* SnPb2MgSe2S2 [P2/m]: BLYP (remark: doubtful) conduction-band effective mass 0.17 m0
* argutite (GeO2), +2.4% uniaxial strain along [110]: revM11 computed minimum vertical band gap 9.509 eV; vs experimental value: unstrained GeO2 (rutile, P42/mnm): band gap 4.68 eV
* LiGeAs [R-3m]: r2SCAN+rVV10 lowest optical phonon frequency at Γ (imaginary shown as negative) 60.62 cm⁻¹
* tantalum oxide Ta2O5 [C2/m]: MS-PBEl (remark: doubtful: a label or description may not fit the structure that was computed) atomic volume 18.4 A^3/atom; vs experimental value: Ta2O5 (Pmmm): volume 12.73 Å³/atom (diffraction)
* rubidium magnesium antimonide RbMg4Sb3 [P4/mmm]: DFT (r2SCAN) E_form -0.61 eV atom⁻¹
* KSnClI2 [P21/m]: rVV10 hole effective mass mh* harmonically averaged over directions 0.669 m0, arithmetic mean of the Voigt and Reuss shear moduli 7.77 GPa, Hill Young's modulus EH 20.12 GPa, νH 0.294
* rubidium indium thallium selenide RbIn2TlSe4 [P-6m2], +2% biaxial strain in the (10-10) plane, other dimensions held: DFT (r2SCAN) ⟨dNN⟩ 2.946 Å, shortest bond length from Se to its first coordination sphere 2.786 Å, first-shell Se bond distance (max.) 2.830 Å
* CaK2H3F [Immm], +0.5% biaxial strain in the (001) plane: PET-MAD-S 1.6 (machine-learned potential) lowest optical phonon frequency at Γ (imaginary shown as negative) 59.61 cm⁻¹
* CoPt2Al4 [R-3m]: hybrid DFT (HSE06) bulk modulus 174 GPa
* Ba2Te2SeS [P1], -1.2% biaxial strain in the (001) plane: PET-OMat-S (machine-learned potential) energy relative to the unstrained structure 1.631 meV per atom, average of the two in-plane principal stresses (tension taken as positive) -0.571 GPa
* ilmenite-type TiZnO3 [R-3], +0.75% uniaxial strain along [0001]: DFT (r2SCAN) energy relative to the unstrained structure 0.395 meV per atom, uniaxial stress (+ tensile, − compressive) 1.649 GPa
* TaMoInC [P-6m2]: PET-MAD-S 1.6 (machine-learned potential) arithmetic mean of the Voigt and Reuss shear moduli 69.36 GPa, Hill Young's modulus EH 181.1 GPa, single-crystal elastic constant C11 226.1 GPa, single-crystal elastic constant C12 96.71 GPa, single-crystal elastic constant C13 124.8 GPa, single-crystal elastic constant C33 267.4 GPa